Computed values

Al6TaTi in P4/mmm, tetragonal, +1% biaxial (001) strain at constant perpendicular cell length | PET-MAD-S 1.6 (machine-learned potential) | energy relative to the unstrained cell 2.863 meV/atom | mean in-plane stress, positive in tension 2.866 GPa
ordered SnS1.25Se0.75 in Cm, monoclinic | PET-OMat-S (machine-learned potential) | energy of formation -0.36 eV per atom
PdCu5Sn2 in Pm, +0.5% uniaxial strain along [100] | SevenNet-0 (machine-learned potential) | volume 14.8 Å³ per atom
SnPb5Se6 in P2/m, monoclinic, +0.8% isotropic strain within the (010) plane | HSE06 | calculated band gap 0.43 eV
TlYS2 in R-3m | PBE | mean electron mass 1.13 electron masses
Cd7ZnSe8 in P3m1, +2.4% shear strain between [11-20] and [0001] | r2SCAN | hole mass (harmonic mean over directions) 0.283 m_e | energy relative to the unstrained cell 0.688 meV/atom | shear stress 0.321 GPa
WMoN in I-4m2 | PET-OMAD-S (machine-learned potential) | energy of formation -0.32 eV per atom
LaOI in P4/nmm | PBEsol | density 6.018 g/cm³ | mean distance to the nearest neighbour 2.731 Å | lattice constant a 4.112 Å | lattice constant c 9.197 Å | mean distance from the I site to its 13 nearest neighbours 3.780 Å [experiment: a = 4.144, c = 9.126 Å]